Calculated properties

crystal; space group; system; theory; remark; result; experimental value
SrBr2; P63/mmc; -; DFT-PBEsol; -; formation enthalpy -2.1 eV/atom; SrBr2 (P4/n): formation enthalpy = -717.6 kJ/mol (298 K)
C1 Si1 Ta3; Cmcm; -; rVV10; doubtful: it includes the strain energy of another functional's geometry; formation enthalpy -0.5 eV/atom; -
Pd4 Ru1 Sc5; P4/mmm; -; MS0; -; mean atomic volume 18 Å³/atom; -
Ag2 Ba1 Cu2 Eu1 Ge4; C222; -1% uniaxial strain along [001]; DFT-HSE06; -; calculated Eg 0.0 eV; -
CoNiSn; P-62m; -; MACE-MPA-0 (machine-learned potential); -; "C44 44.49 GPa; ν (Hill average) 0.376; longitudinal acoustic velocity (polycrystalline average) 4.554 km s⁻¹; transverse wave speed cT in a polycrystalline solid 2.031 km s⁻¹; ΘD (elastic) 281.4 K"; -
CuAgCdGeSe2Te2; P1; +2% uniaxial strain along [010], other dimensions held; DFT-r2SCAN; -; "mean distance to the closest neighbouring atom 2.528 Å; shortest bond length from Ag to its first coordination sphere 2.646 Å; longest Ag–X distance (X = first-shell neighbor) 2.780 Å"; -
Co1 Ni3 Si4 Ti4; Pm; -1.5% uniaxial strain along [010]; DFT-PBEsol; -; "electronic density of states near the Fermi level (within about 0.4 eV) 0.642 states/eV per atom; elastic strain energy 1.719 meV per atom; uniaxial stress (+ tensile, − compressive) -2.815 GPa"; -
TiNb3S8; P-3m1; -2% biaxial strain in the (0001) plane; SOGGA11; -; electronic density of states near the Fermi level (within about 0.4 eV) 0.457 states/eV per atom; -
Al1 Co3 Ge2 Mo2 W1; Pm; -; SevenNet-0 (machine-learned potential); doubtful: it relaxed to a cell whose proportions differ from the given one's by over 8%; formation enthalpy -0.2 eV/atom; -
F6 Li2 Pb1; P-31m; -; LDA+U; -; calculated lowest direct bandgap 3.506 eV; -
MgIrF6; R-3; -; DFT-HSE06; -; magnetic moment 0.1 μB per atom; -
herzenbergite (SnS); -; -1.6% biaxial strain in the (001) plane; DFT-HSE06; -; calculated Eg 1.4 eV; unstrained SnS (Pnma): band gap = 1.01 eV (powder, diffuse reflectance spectroscopy)
Ge1 Hf3 Nb3 Si2; P-62m; -; GAM; -; electronic density of states near the Fermi level (within about 0.2 eV) 0.567 states/eV per atom; -
Fe2 Mn1 Pb3; Cmmm; -; TM; -; magnetic moment 1.5 μB per atom; -
Ge1 Si13; Cm; +0.8% uniaxial strain along [010]; DFT-r2SCAN; -; electron effective mass 0.26 m_e; -
Si1 Ti3; Cmcm; -; DFT-HSE06; -; mean atomic volume 15 Å³/atom; -
BaSrIn2Al2Te8; P422; -; WC; -; calculated lowest direct bandgap 1.023 eV; -
C5H5Br2N; Pca21; at 6 GPa; vdW-DF3-opt2; -; calculated lowest direct bandgap 1.822 eV; -
Ag3 Al4 Ir6 Rh3; Cm; at 8 GPa; DFT-PBEsol; -; mean atomic volume 14 Å³/atom; -
F3 In1 K1; R3; -; DFT-PBEsol; -; "softest optical mode frequency at q = 0 (negative if unstable) 62.18 cm^-1; average ε∞ 2.693; zero-frequency electronic refractive index (directional average) 1.641; birefringence (ne − no) 0.000"; -
HfZr2Ag3; I4/mmm; -; DFT-PBEsol; -; formation enthalpy -0.1 eV/atom; -
As1 Ga6 P2 Sb3; P3m1; -1% biaxial strain in the (0001) plane; MS-B86bl; -; "elastic strain energy 2.171 meV per atom; average in-plane stress (tensile positive) -1.516 GPa"; -
Ge1 I6 Pb2; R-3m; -; DFT-HSE06; -; electron effective mass 0.41 m_e; -
Al5 As4 In1 P2; P3m1; -; PET-OMAD-S (machine-learned potential); -; "polycrystalline shear modulus in the Voigt-Reuss-Hill approximation 34.92 GPa; isotropic Young's modulus in the Voigt–Reuss–Hill (VRH) scheme 89.91 GPa; C11 121.1 GPa; C12 52.94 GPa; C13 36.09 GPa; C33 141.7 GPa"; -